Computed values

crystal & symmetry & case & measured & theory & remark & result \\
\hline
15R-SiC & - & - & band gap 3.02 eV (15R) & DFT-PBE & - & computed largest gap near EF 1.954 eV; computed energy gap between occupied and unoccupied states 1.954 eV \\
(11-20) CdInAlO4 surface & R3m & thickness t = 6.6 Å & - & DFT-PBE & doubtful: it includes the strain energy of another functional's geometry & surface energy 0.86 J/m² \\
(100) Cs5Sr2Sb3 surface & I4/mmm & thickness t = 11.7 Å & - & DFT-PBEsol & - & nearest-neighbor distance averaged over all atoms 3.566 angstrom; extent of the slab's atomic coordinates along the surface normal 10.57 angstrom; shortest nearest-neighbor distance 3.225 angstrom \\
Sr2RuFeO6 & Fm-3m & - & - & AM05 & not the ground state & electronic density of states near the Fermi level (within about 0.4 eV) 0.501 states/eV per atom; spin polarization near the Fermi level 34.44 %; max. atomic spin moment ms 3.390 μB \\
Rb2K2OBr2 & Imm2 & - & - & DFT-PBE & - & modulus of rigidity (Hill average) 7.31 GPa; E_VRH 18.72 GPa; ν (Hill average) 0.280 \\
fluorite-type PtSn2 & Fm-3m & - & volume 22.25 Å³/atom (diffraction) & DFT (LDA) & - & volume per atom 22.0 A^3/atom \\
(100) ordered InSe0.5S0.5 surface & Pmn2_1 & thickness t = 6.1 Å & - & DFT (LDA) & - & ionization energy 5.64 eV \\
(11-20) InGaPSb surface & P3m1 & thickness t = 4.2 Å & - & DFT (LDA) & - & ionization energy 5.29 eV \\
(10-10) 1T-RhTe2 surface & - & thickness t = 6.8 Å & - & DFT-PBEsol & - & surface energy 0.72 J/m² \\
GaAlAsSb & P3m1 & (11-20) surface, 8.5 Å film & - & r2SCAN+D3(BJ) & - & E_vac − E_CBM 3.89 eV \\
In2Ga4N3As3 & Cm & - & - & DFT-PBEsol & - & computed energy gap between occupied and unoccupied states 0.000 eV \\
Mg3Hf3Tl2 & Amm2 & - & - & DFT (LDA) & - & electronic density of states near the Fermi level (within about 0.4 eV) 0.636 states/eV per atom \\
LaY3Se4 & Pm-3m & - & - & DFT (LDA) & - & formation energy from the elements -1.92 eV atom⁻¹ \\
(11-20) CoAg surface & P-6m2 & thickness t = 5.3 Å & - & DFT-PBEsol & - & total magnetic moment per atom 0.88 μB/atom \\
MgV2O6 & C2/m & neutral vanadium vacancy (Vac_V), simulation box of 27 atoms & - & DFT-PBE & - & average nearest-neighbor outward relaxation at the defect site -0.023 angstrom; maximum host-atom displacement 1.047 angstrom \\
rutile SnO2 & P4_2/mnm & N on the O site (N_O), doped with 25% nitrogen and biaxially strained by +3% in the (001) plane & undoped SnO2 (rutile, P42/mnm): band gap 3.8 eV (powder, UV-vis-NIR diffuse reflectance) & DFT-r2SCAN & - & computed largest gap near EF 1.316 eV; computed energy gap between occupied and unoccupied states 1.316 eV \\